Calculated properties

Formula  Space group  Case  Functional  Remark  Result  lab value
ordered CuIn0.5Ga0.5Se2  I-4  +2% uniaxial strain along [110]  SevenNet-0 (machine-learned potential)  -  cell volume per atom 24 Å^3/atom  -
RuPt  P4/nmm  -  DFT (PBEsol)  -  bulk resistivity × MFP, basal plane 4.550 10⁻¹⁶ Ω m²; ρ0 × λ (∥ c) 9.690 10⁻¹⁶ Ω m²  -
Cu2CdSnTe4  I-42m  -  PET-OMat-S (machine-learned potential)  -  heat of formation -0.2 eV/atom  -
face-centered cubic Pt  -  +0.5% biaxial strain in the (110) plane  GFN1-xTB (tight binding)  -  cell volume per atom 17 Å^3/atom  unstrained Pt (Fm-3m): volume = 15.09 Å³/atom (diffraction)
ordered In2S2Te0.5Se0.5  C2/m  -  r2SCAN+rVV10  doubtful: it includes the strain energy of another functional's geometry  heat of formation -0.6 eV/atom  -
HfCo5 intermetallic  Cmmm  -  TASK  -  magnetic moment 1.2 μB/atom  -
MnCu2Al intermetallic  Fm-3m  on the lattice of MnNi2Al  HISS  -  lowest optical phonon frequency at Γ (imaginary shown as negative) 164.7 1/cm  -
iron iridium germanide FeIr4Ge3  P4/mmm  -  r2SCAN meta-GGA  doubtful  heat of formation 0.0 eV/atom  -